{"formula": "Pb4As2O", "sg": "I4mm, tetragonal", "xc": "MACE-MPA-0 (machine-learned potential)", "remark": "without LO-TO splitting", "highest Γ-point phonon frequency [cm^-1]": 245}
{"formula": "RuPtPdNi5", "sg": "P4/mmm", "xc": "PET-OMat-S (machine-learned potential)", "remark": "without LO-TO splitting", "highest Γ-point phonon frequency [cm^-1]": 254}
{"formula": "RuNi2Si4", "sg": "R-3m, rhombohedral", "xc": "PBEsol", "remark": "without LO-TO splitting", "highest Γ-point phonon frequency [cm^-1]": 401}
{"formula": "Sc6Ni3Zn3BC2", "sg": "C2/m, monoclinic", "xc": "PET-OMat-S (machine-learned potential)", "remark": "without LO-TO splitting", "highest Γ-point phonon frequency [cm^-1]": 824}
{"formula": "LiAlS2", "sg": "R-3m, rhombohedral", "xc": "PBEsol+U", "remark": "without LO-TO splitting", "highest Γ-point phonon frequency [cm^-1]": 600}
{"formula": "IrAsS", "sg": "Pmn2_1, orthorhombic", "xc": "PBEsol", "remark": "without LO-TO splitting", "highest Γ-point phonon frequency [cm^-1]": 407}
{"formula": "Ag3Cu7", "sg": "C2/m, monoclinic", "xc": "PET-MAD-S 1.6 (machine-learned potential)", "remark": "without LO-TO splitting", "highest Γ-point phonon frequency [cm^-1]": 214}
{"formula": "Rb3TaCO8", "sg": "Cm, monoclinic", "xc": "PET-MAD-S 1.6 (machine-learned potential)", "remark": "without LO-TO splitting", "highest Γ-point phonon frequency [cm^-1]": 1583}
{"formula": "AgCu5", "sg": "P-62m, hexagonal", "xc": "PET-MAD-S 1.6 (machine-learned potential)", "remark": "without LO-TO splitting", "highest Γ-point phonon frequency [cm^-1]": 233}
{"formula": "Pb2SnMgTe4", "sg": "R-3m", "xc": "SevenNet-0 (machine-learned potential)", "remark": "without LO-TO splitting", "highest Γ-point phonon frequency [cm^-1]": 193}
{"formula": "C18H8B2N4O4", "sg": "P-1, triclinic", "case": "at p = 1 GPa", "xc": "rVV10", "remark": "without LO-TO splitting", "highest Γ-point phonon frequency [cm^-1]": 3182}
{"formula": "Pd5TlSb", "sg": "P4/mmm", "xc": "PET-OMAD-S (machine-learned potential)", "remark": "without LO-TO splitting", "highest Γ-point phonon frequency [cm^-1]": 216}
{"formula": "C12F8AuN5O3", "sg": "C2, monoclinic", "xc": "rVV10", "remark": "without LO-TO splitting", "highest Γ-point phonon frequency [cm^-1]": 2228}
{"formula": "Pt2RhCoAl4", "sg": "Cmmm, orthorhombic", "xc": "PBEsol", "remark": "without LO-TO splitting", "highest Γ-point phonon frequency [cm^-1]": 348}
{"formula": "β-InSe", "xc": "rev-vdW-DF2", "remark": "without LO-TO splitting", "highest Γ-point phonon frequency [cm^-1]": 219, "experiment": "highest zone-centre phonon = 227 cm⁻¹ (micro-Raman at room temperature)"}
{"formula": "Hf6RuTeSe", "sg": "P-6, hexagonal", "xc": "PET-OMat-S (machine-learned potential)", "remark": "without LO-TO splitting", "highest Γ-point phonon frequency [cm^-1]": 176}
{"formula": "Zr3AlP", "sg": "Cmcm, orthorhombic", "xc": "PET-MAD-S 1.6 (machine-learned potential)", "remark": "without LO-TO splitting", "highest Γ-point phonon frequency [cm^-1]": 452}
{"formula": "Ca2MgSbBi", "sg": "Cmc2_1, orthorhombic", "xc": "GAM", "remark": "without LO-TO splitting", "highest Γ-point phonon frequency [cm^-1]": 242}
{"formula": "Co2CuIn4", "sg": "C2/m, monoclinic", "xc": "PET-OMat-S (machine-learned potential)", "remark": "doubtful: it relaxed to a cell whose proportions differ from the given one's by over 8%; without LO-TO splitting", "highest Γ-point phonon frequency [cm^-1]": 208}
{"formula": "SrAg2Pb2", "sg": "P4/nmm", "xc": "PET-MAD-S 1.6 (machine-learned potential)", "remark": "without LO-TO splitting", "highest Γ-point phonon frequency [cm^-1]": 144}
{"formula": "UFe2Si2", "sg": "I4/mmm, tetragonal", "case": "(001) in-plane biaxial strain of +1.5%", "xc": "PBEsol", "remark": "without LO-TO splitting", "highest Γ-point phonon frequency [cm^-1]": 473}
{"formula": "CrFe5Pd", "sg": "R3m, rhombohedral", "xc": "r2SCAN", "remark": "doubtful; without LO-TO splitting", "highest Γ-point phonon frequency [cm^-1]": 287}
{"formula": "C2H12F6N2Si", "sg": "C2/c, monoclinic", "xc": "PET-OMat-S+D3(BJ) (machine-learned potential)", "remark": "without LO-TO splitting", "highest Γ-point phonon frequency [cm^-1]": 3244}
{"formula": "MoPd7", "sg": "P-6m2, hexagonal", "xc": "PBEsol", "remark": "without LO-TO splitting", "highest Γ-point phonon frequency [cm^-1]": 232}
{"formula": "C10H6N2O4", "sg": "P-1, triclinic", "case": "at p = 4.5 GPa", "xc": "PET-OMat-S+D3(BJ) (machine-learned potential)", "remark": "without LO-TO splitting", "highest Γ-point phonon frequency [cm^-1]": 3242}
{"formula": "CaInSn", "sg": "P6_3/mmc, hexagonal", "xc": "PBEsol", "remark": "without LO-TO splitting", "highest Γ-point phonon frequency [cm^-1]": 233}
{"formula": "CdZn7S7Se", "sg": "P3m1, trigonal", "xc": "Stillinger-Weber (force field)", "remark": "without LO-TO splitting", "highest Γ-point phonon frequency [cm^-1]": 465}
{"formula": "La2SnO2", "sg": "I4/mmm, tetragonal", "xc": "PBEsol", "remark": "without LO-TO splitting", "highest Γ-point phonon frequency [cm^-1]": 450}
{"formula": "Ta6ZnAu", "sg": "P4/mmm", "xc": "PET-OMAD-S (machine-learned potential)", "remark": "without LO-TO splitting", "highest Γ-point phonon frequency [cm^-1]": 185}
{"formula": "InB3AsSb3", "sg": "Amm2, orthorhombic", "xc": "PBEsol", "remark": "without LO-TO splitting", "highest Γ-point phonon frequency [cm^-1]": 582}
{"formula": "Pd7In", "sg": "I4/mmm, tetragonal", "xc": "GFN1-xTB (tight binding)", "remark": "without LO-TO splitting", "highest Γ-point phonon frequency [cm^-1]": 185}
{"formula": "BaTaP2", "sg": "R-3m, rhombohedral", "xc": "PET-MAD-S 1.6 (machine-learned potential)", "remark": "without LO-TO splitting", "highest Γ-point phonon frequency [cm^-1]": 356}